Calculated properties

DFT (LDA) predicts that Fe2LiIO6 [R3] (lattice parameters set to LiNi2IO6 values) has a net magnetization of 0.00 μB/atom.
DFT-r2SCAN predicts that Cr2FeAl [Pmmm] (-2.4% biaxial strain in the (001) plane) has a net magnetization of 0.24 μB/atom.
DFT-r2SCAN gives ordered NiAl0.5Ga0.5 [P4/mmm] (lattice parameters set to Pd2AlGa values) a net magnetization of 0.00 μB/atom.
TASK predicts that CrGa2O4 [P-3m1] has a net magnetization of 0.53 μB/atom.
N12 predicts that TiCrSi3C5 [P3m1] ((0001) biaxial strain, ε = +1%) has a net magnetization of 0.20 μB/atom.
DFT (LDA) predicts that YCo2Ni2Sn [Cmmm] has a net magnetization of 0.33 μB/atom.
DFT-PBEsol predicts that Fe3GaAl2 [P4/mmm] has a net magnetization of 0.34 μB/atom.
BEEF-vdW gives Sn2VS5Se [P3m1] (lattice parameters set to ZrSn2S5Se values) (remark: doubtful: it relaxed to a cell whose proportions differ from the given one's by over 8%) a net magnetization of 0.11 μB/atom.
DFT-HSE06 gives CoCaOS [Cmc21] (applied [010]–[100] shear of +4.5%) a net magnetization of 0.00 μB/atom.
AM05 gives ZrMnF6 [Fm-3m] (lattice parameters set to MnTiF6 values) a net magnetization of 0.62 μB/atom.
rMS-RPBEl gives PtMn3 [Pm-3m] a net magnetization of 0.81 μB/atom.
v2-sregTM predicts that full-Heusler Co2MnSi ((110) biaxial strain, ε = +1.5%) has a net magnetization of 1.25 μB/atom. When unstrained Co2MnSi (L2_1 Heusler, Fm-3m) is measured, the saturation moment per atom is 1.242 μB (5 K, SQUID magnetometry).